Task: estimate the rVV10 result for CoC₄N₂H₄I₂ (Cmmm, orthorhombic).
Answer: ρ 3.624 g cm⁻³, average nearest-neighbor distance 1.456 angstrom, unit-cell parameter a 6.778 angstrom, lattice constant b 13.01 angstrom, cell length c 4.081 angstrom and average I-site bond length (2 nearest neighbors) 2.791 angstrom

Task: estimate the DFT-PBEsol result for P1 S1 Se2 Y4 (P2/m, monoclinic).
Answer: density of electronic states g(E) within roughly 0.2 eV on either side of the Fermi level 0.363 states/eV per atom

Q: What does DFT-PBEsol give for La4 O12 Ti3 (R3̄, rhombohedral)?
A: The cell volume per atom is 12 Å³/atom.
In the lab, it shows a volume of 12.33 Å³/atom (diffraction).

Q: What does DFT-r2SCAN give for CoPt2Ni5 (I4/mmm)?
A: The magnetic moment per atom is 0.8 μB per atom.